* NiSi in F-43m: GFN1-xTB (tight binding) (remark: doubtful: the cell is unstable against strain in DFT) G$_{H}$ 2.65 GPa, E$_{VRH}$ 7.89 GPa, VRH Poisson's ratio 0.490; vs experimental value: NiSi (Pnma): Young's modulus 132 GPa (average in polycrystalline thin film)
* FeNiO2 in C2/m: MACE-MPA-0 (machine-learned potential) (remark: doubtful) G$_{H}$ 56.31 GPa, E$_{VRH}$ 153.8 GPa, VRH Poisson's ratio 0.366, isotropic aggregate V$_{P}$ 6.681 km s⁻¹, transverse elastic wave velocity in the polycrystal 3.072 km s⁻¹, Debye temperature Θ$_{D}$ from the average sound velocity 475.2 K
* ordered NiIn$_{1.25}$Ga$_{0.75}$ in P$\bar{4}$3m: MACE-MPA-0 (machine-learned potential) G$_{H}$ 28.37 GPa, E$_{VRH}$ 75.78 GPa, C$_{11}$ 120.5 GPa, C$_{12}$ 54.88 GPa, C$_{44}$ 25.76 GPa, VRH Poisson's ratio 0.335
* MgCd2ZnS4 in P3m1: PET-MAD-S 1.6 (machine-learned potential) G$_{H}$ 19.57 GPa, E$_{VRH}$ 53.09 GPa, C$_{11}$ 86.69 GPa, C$_{12}$ 49.99 GPa, C$_{13}$ 43.20 GPa, C$_{33}$ 109.8 GPa
* MnNbO$_{4}$ in Cmmm: MACE-MPA-0 (machine-learned potential) (remark: not the ground state) G$_{H}$ 66.15 GPa, E$_{VRH}$ 174.0 GPa, VRH Poisson's ratio 0.316, isotropic aggregate V$_{P}$ 7.057 km s⁻¹, transverse elastic wave velocity in the polycrystal 3.664 km s⁻¹, Debye temperature Θ$_{D}$ from the average sound velocity 534.8 K
* β-nickel monoaluminide: SevenNet-l3i5 (machine-learned potential) G$_{H}$ 45.23 GPa, E$_{VRH}$ 124.2 GPa, C$_{11}$ 190.8 GPa, C$_{12}$ 148.7 GPa, C$_{44}$ 75.08 GPa; vs experimental value: shear modulus 76 GPa, Young's modulus 184 GPa (single crystal, aggregate average of measured single-crystal constants), C11 212 GPa (B2, single crystal, 298 K), C12 135.4 GPa (single crystal), C44 112 GPa (B2, single crystal, 298 K)
* MgZnO2 in P3m1: DFT (LDA) G$_{H}$ 40.25 GPa, E$_{VRH}$ 110.3 GPa, energy relative to the Pmc21 phase 1.58 meV per atom
* Ge4Te3Se in R3m: DFT-PBEsol G$_{H}$ 30.50 GPa, E$_{VRH}$ 73.99 GPa, C$_{11}$ 98.59 GPa, C$_{12}$ 20.37 GPa, C$_{13}$ 28.06 GPa, C$_{33}$ 51.06 GPa
* SrGeTeS$_{6}$ in P$\bar{3}$1c: PET-OMAD-S (machine-learned potential) G$_{H}$ 17.97 GPa, E$_{VRH}$ 48.07 GPa, highest zone-center phonon frequency of the computed cell 366.6 cm⁻¹, relative energy vs. P312 ordering -0.027 meV per atom, VRH Poisson's ratio 0.338, isotropic aggregate V$_{P}$ 4.497 km s⁻¹
* Ni4SnSi3 in R3: MACE-MPA-0 (machine-learned potential) G$_{H}$ 25.34 GPa, E$_{VRH}$ 71.67 GPa, C$_{11}$ 210.6 GPa, C$_{12}$ 112.5 GPa, C$_{13}$ 104.5 GPa, C$_{33}$ 188.3 GPa
* HfMoN$_{2}$ in P$\bar{3}$m1: SevenNet-0 (machine-learned potential) G$_{H}$ 72.44 GPa, E$_{VRH}$ 200.7 GPa, C$_{11}$ 364.3 GPa, C$_{12}$ 231.2 GPa, C$_{13}$ 250.5 GPa, C$_{33}$ 448.7 GPa
* CdHg$_{3}$SeTe$_{3}$ in Pmm2: DFT-PBEsol (remark: doubtful) G$_{H}$ 13.75 GPa, E$_{VRH}$ 37.36 GPa, VRH Poisson's ratio 0.358, isotropic aggregate V$_{P}$ 2.900 km s⁻¹, transverse elastic wave velocity in the polycrystal 1.363 km s⁻¹, Debye temperature Θ$_{D}$ from the average sound velocity 142.4 K
* IrRuSi$_{2}$ in Pmn2$_{1}$: MACE-MPA-0 (machine-learned potential) G$_{H}$ 121.2 GPa, E$_{VRH}$ 309.0 GPa, VRH Poisson's ratio 0.275, isotropic aggregate V$_{P}$ 6.140 km s⁻¹, transverse elastic wave velocity in the polycrystal 3.420 km s⁻¹, Debye temperature Θ$_{D}$ from the average sound velocity 470.4 K
* elemental iron in Fm$\bar{3}$m: PET-OMat-S (machine-learned potential) G$_{H}$ 99.93 GPa, E$_{VRH}$ 229.5 GPa, C$_{11}$ 168.7 GPa, C$_{12}$ 78.71 GPa, C$_{44}$ 169.1 GPa; vs experimental value: Fe (α, Im-3m): shear modulus 82 GPa (293 K), Young's modulus 210 GPa (293 K)
* alpha-cesium tin triiodide: DFT-PBEsol G$_{H}$ 8.32 GPa, E$_{VRH}$ 21.66 GPa, C$_{11}$ 44.99 GPa, C$_{12}$ 4.75 GPa, C$_{44}$ 4.16 GPa
* YGaInN3 in P3m1: r²SCAN+rVV10 G$_{H}$ 73.22 GPa, E$_{VRH}$ 194.7 GPa, C$_{11}$ 314.8 GPa, C$_{12}$ 159.6 GPa, C$_{13}$ 99.39 GPa